Computed values

Formula, Symmetry, Case, measured, Method, Remark, Calculated bandgap energy [eV]
TiSn3Se8, C2/m, "+2% biaxial strain in the (100) plane, other dimensions held", -, DFT-LDA, -, 0.0
Rb2MnSe2, Ibam, +3.6% shear strain between [010] and [100], -, DFT-LDA, -, 0.9
anti-CdCl2-type caesium oxide, -, -1.5% (0001) biaxial strain, "Cs2O (R-3m): band gap 2.1 eV (n-type, approximate)", HSE06@PBE, -, 2.3
AlGa5N6, "P31m, No. 157", uniaxial strain ∥ [11-20]: +2%, -, WC, -, 1.9
ordered CsPbCl0.5Br2.5, "Fmm2, No. 42", "under biaxial strain of -2.4% in the (010) plane, other dimensions fixed", -, PBE0@PBE, -, 2.9
CSi5Sn2, "P-42m, No. 111", -, -, DFT-LDA, -, 0.0
CuInO, "C2/c, No. 15", at 4 GPa, -, DFT (PBEsol), -, 0.0
CuRh, "P-6m2, No. 187", +1% (0001) biaxial strain, -, DFT (PBEsol), -, 0.0
Bi2O6PbTi, "R3, No. 146", -1% (0001) biaxial strain, -, PBE0, -, 3.8
defect chalcopyrite CdGa2Te4, I-4, "+1.5% uniaxial strain along [001], other dimensions held", -, HSE06@PBE, -, 1.6
ordered Sc0.25Ga0.5Al0.25N, "P3m1, No. 156", -, -, DFT-LDA, -, 2.4
Cd3ZnS4, P-43m, -, -, HSE06@PBE, -, 2.3
CaCH2O3Cl, "C2/m, No. 12", -, -, HSE06@PBE, -, 5.2
GeO6SrTi2, "P4/mmm, No. 123", at 2 GPa, -, revPBE, -, 2.0
Ca5Cl2Br8, P4/n, on the lattice of Sr5Cl2Br8, -, r²SCAN+rVV10, -, 4.8
N5Sc3Y2, "R-3m, No. 166", -, -, DFT (PBE), doubtful: the gap is so narrow that the bands may be crossed or inverted, 0.0
CsI, P63/mmc, at 1 GPa, "CsI (Pm-3m) at ambient pressure: band gap 6.14 eV (9 K, three-photon spectroscopy)", PBE+D3, -, 4.0
Li5O5Sb, "C2/m, No. 12", -, -, HSE06@PBE, -, 4.8
NaInBr4, P3m1, -, -, HSEsol, -, 0.4
rhombohedral BTO, "R3m, No. 160", -, BaTiO3 (P4mm): band gap 3.2 eV, HSE06 hybrid DFT, -, 4.0
WO2, R3m, -, -, HSE06@PBE, -, 1.7
InN3Sc2, "Immm, No. 71", uniaxial strain ∥ [010]: -3%, -, DFT (PBEsol), -, 1.0
MoS3SeTi, "P3m1, No. 156", uniaxial strain ∥ [11-20]: -1.5%, -, DFT (PBE), -, 0.0
zinc-blende ZnS, "F-43m, No. 216", "uniaxial strain ∥ [110]: +1%, transverse dimensions constant", "unstrained ZnS (cubic, F-43m): band gap 3.8 eV (single crystal)", HSE06@PBE, -, 3.1
SrTiO3, P4mm, at 5 GPa, "SrTiO3 (Pm-3m) at ambient pressure: band gap 3.2 eV (powder, photoelectrochemical photocurrent spectrum)", GW (G₀W₀@LDA), -, 3.5
ordered Ge0.25Si0.75, "P3m1, No. 156", -1% (10-10) biaxial strain, -, HSE06 hybrid DFT, -, 0.8
CaCNP, R3m, -, -, HSE06@PBE, -, 2.3
AuLiO8Re2, "I-4, No. 82", -, -, HSE06@PBE, -, 2.5
titania, "P21/c, No. 14", using the HfO2 cell parameters, "unstrained TiO2 (anatase, I41/amd): band gap 3.29 eV", HSE06 hybrid DFT, "doubtful: a control may not isolate what it is meant to, or may not be quite as described", 4.1
NbSi2Ti, "Pmm2, No. 25", -, -, RPBE, -, 0.0
ordered ZnS0.5Te0.5, "P63mc, No. 186", -, ZnS0.5Te0.5 (alloy): band gap 2.36 eV, AM05, -, 0.3
Mn2O5Sr2, "P4/mmm, No. 123", initially P4/mmm, -, SCAN, not the ground state, 0.0